1T-ZrSe2 (P-3m1) was studied in PBE+D3, where its lattice constant a equals 3.736 Å and its lattice constant c equals 6.036 Å. Measurements on it find a = 3.79, c = 6.18 Å (CdI2 type).
Within HSEsol, hcp Gd (P63/mmc) is found to have a lattice constant a of 3.624 Å and a lattice constant c of 5.852 Å. Experiment gives Gd (P63/mmc) a = 3.629, c = 5.759 Å (hcp, 293 K).
BaCoF4 (Cmc21) was studied in GGA-PBEsol, where its lattice constant a equals 4.160 Å, its lattice constant b equals 14.517 Å and its lattice constant c equals 5.797 Å. When it is measured, a = 4.21, b = 14.628, c = 5.852 Å (diffraction, on the paper's own axes).
Within rev-vdW-DF2, nickelphosphide (Ni3P) is found to have a lattice constant a of 8.925 Å and a lattice constant c of 4.355 Å. In experiments on Ni3P (I-4), a = 8.952, c = 4.388 Å.
Within LDA, K2AgVS4 (No. 70) is found to have a lattice constant a of 5.603 Å, a lattice constant b of 12.464 Å and a lattice constant c of 21.412 Å. As measured, K2AgVS4 (Fddd) has a = 5.807, b = 12.939, c = 22.296 Å (diffraction, on the paper's own axes).
Within r2SCANh, L12-ordered CrPt3 is found to have a lattice constant a of 3.896 Å. Experimentally, it has a = 3.873 Å (diffraction).
Within GGA-PBEsol, antifluorite Na2O is found to have a lattice constant a of 5.530 Å. Measurements on it find a = 5.561 Å (antifluorite).
alpha-NiS (No. 194) was studied in revPBE, where its lattice constant a equals 3.481 Å and its lattice constant c equals 5.269 Å. Experimentally, it has a = 9.616 Å (hexagonal).
Within LAK, Ba2HgS5 (No. 62) is found to have a lattice constant a of 12.359 Å, a lattice constant b of 8.826 Å and a lattice constant c of 8.538 Å. Experiment gives Ba2HgS5 (Pnma) a = 12.19, b = 8.677, c = 8.371 Å (293 K, diffraction, on the paper's own axes).
Within GGA-PBE, Mn2ZnAs2 (No. 164) is found to have a lattice constant a of 3.971 Å and a lattice constant c of 6.628 Å. When it is measured, a = 4.099, c = 6.572 Å (diffraction).
In4Te3 (No. 58) was studied in r2SCANh, where its lattice constant a equals 12.962 Å, its lattice constant b equals 16.194 Å and its lattice constant c equals 4.437 Å. As measured, In4Te3 (Pnnm) has a = 12.756, b = 15.63, c = 4.441 Å (diffraction, on the paper's own axes).
Within r²SCAN, α-BeCl2 (Ibam) is found to have a lattice constant a of 5.402 Å, a lattice constant b of 10.069 Å and a lattice constant c of 5.229 Å. In the lab, it shows a = 5.285, b = 9.807, c = 5.227 Å (diffraction, on the paper's own axes).
Sn2P2Se6 (No. 14) was studied in optB88-vdW, where its lattice constant a equals 6.969 Å, its lattice constant b equals 7.661 Å, its lattice constant c equals 11.920 Å and its cell angle β equals 124.52 degrees. When Sn2P2Se6 (P21/c) is measured, a = 6.808, b = 7.682, c = 11.667 Å (single crystal, 293 K, single-crystal X-ray diffraction, on the paper's own axes).
Within PBE+D3, K2Si2O5 (No. 9) is found to have a lattice constant a of 16.344 Å, a lattice constant b of 11.305 Å, a lattice constant c of 9.954 Å and a cell angle β of 115.84 degrees.
KBH4 (P42/nmc) was studied in r2SCANh, where its lattice constant a equals 4.675 Å and its lattice constant c equals 6.553 Å. When KBH4 (P42/nmc) is measured, a = 4.684, c = 6.571 Å (diffraction).
YbFe2O4 (No. 166) was studied in optB88-vdW, where its lattice constant a equals 3.439 Å and its lattice constant c equals 25.273 Å. Experiment gives it a = 3.44, c = 25.2 Å (298 K, powder x-ray diffraction).